DFT results

1. ordered Ga0.5Al0.5P0.875As0.125 [No. 156]: GGA-PBEsol volume 21 Å³/atom
2. wurtzite AlP [P63mc]: HSE06 hybrid DFT calculated band gap 2.9 eV [measured: AlP (F-43m): band gap = 2.45 eV (300 K, indirect)]
3. ordered Ta0.6Nb0.4C [No. 12], -2.4% biaxial strain in the (010) plane: PET-OMat-S (machine-learned potential) volume 11 Å³/atom
4. B-niobium pentoxide [No. 15], +0.8% uniaxial strain along [010]: GGA-PBE hole mass (harmonic mean over directions) 3.701 m_e
5. GaAl2 [P-3m1], +2.4% biaxial strain in the (0001) plane: GGA-PBEsol (remark: doubtful: the k-mesh, or the interpolation on it, may be too coarse) volume 17 Å³/atom
6. 3C-silicon carbide: GGA-PBEsol energy relative to the P3m1 structure -0.98 meV/atom
7. ZrTl [No. 129]: rev-vdW-DF2 (remark: doubtful: it includes the strain energy of another functional's geometry) formation energy 0.1 eV/atom
8. Li2MgTl [No. 225]: SCAN formation energy -0.3 eV/atom
9. ordered Sn0.25Si0.75 [No. 156]: CHGNet 0.3.0 (machine-learned potential) volume 24 Å³/atom
10. PbB2GeO6 [No. 148], -3% biaxial strain in the (0001) plane: GGA-PBEsol calculated smallest direct gap 4.303 eV
11. Ti2NbHfSi4 [No. 47]: TPSS (remark: doubtful: it includes the strain energy of another functional's geometry) formation energy -0.5 eV/atom
12. ordered In0.5Ga0.5As [No. 156], -3% biaxial strain in the (10-10) plane: GGA-PBE lowest optical phonon at the zone centre (negative if imaginary) 38.70 cm⁻¹
13. RbCd4P3 [No. 166], on the lattice of KCd4P3: GGA-PBEsol mean distance to the nearest neighbour 2.670 Å, mean distance from the Rb site to its 12 nearest neighbours 3.552 Å
14. Ba2Mn2Sb2O [No. 194], -1% biaxial strain in the (0001) plane: GGA-PBEsol volume 26 Å³/atom [measured: unstrained Ba2Mn2Sb2O (P63/mmc): volume = 27.50 Å³/atom (diffraction)]
15. luzonite-type In3GaAs4 [P-43m], -1.5% uniaxial strain along [110]: DFT-LDA density 5.714 g/cm³, mean distance to the nearest neighbour 2.510 Å, shortest distance from Ga to its first shell of neighbours 2.453 Å, longest distance from Ga to its first shell of neighbours 2.462 Å, mean transverse strain 0.440 %
16. GeSi2 [No. 156], +1% uniaxial strain along [0001]: PW91 volume 22 Å³/atom